Computed values

HSE gives Nb$_{4}$W$_{3}$Al (space group Pmmm) a calculated band gap E$_{g}$ of 0.0 eV.
HSE gives SrGaB$_{2}$S$_{2}$O$_{4}$ (space group P$\bar{1}$) a D(E) averaged from about 0.4 eV below to about 0.4 eV above E$_{F}$ of 0.066 states/eV per atom.
HISS gives RbBrF$_{2}$ (space group P6$_{3}$/mmc) (remark: without LO-TO splitting) a top zone-centre optical mode of 521 1/cm.
EV93 predicts that antimony trioxide (space group Fdd2) has a calculated min. direct gap of 3.567 eV. When Sb2O3 (Pccn) is measured, the band gap is 3.32 eV (powder, UV-Vis diffuse reflectance).
GGA-PBEsol gives InAlSe$_{3}$ (space group R32) a single-crystal elastic constant C44 of 21.68 GPa, a Voigt-Reuss-Hill Poisson ratio ν$_{VRH}$ of 0.337, a longitudinal sound speed in the polycrystalline material of 4.407 km/s, a polycrystalline shear wave velocity of 2.184 km/s and a Debye temperature derived from elastic moduli of 257.2 K.
HSE gives TiCrSi3C5 (space group P3m1) a cell volume per atom of 11 Å³ per atom.
r²SCAN predicts that zinc silicate-II has an enthalpy of formation of -2.3 eV/atom. Experimentally, Zn2SiO4 (R-3) has a formation enthalpy of -1636.7 kJ/mol (298 K).
r²SCAN gives ordered Zr$_{0.75}$Ti$_{0.25}$Se$_{2}$ (space group R$\bar{3}$m) (remark: doubtful: it includes the strain energy of another functional's geometry) an enthalpy of formation of -1.5 eV/atom.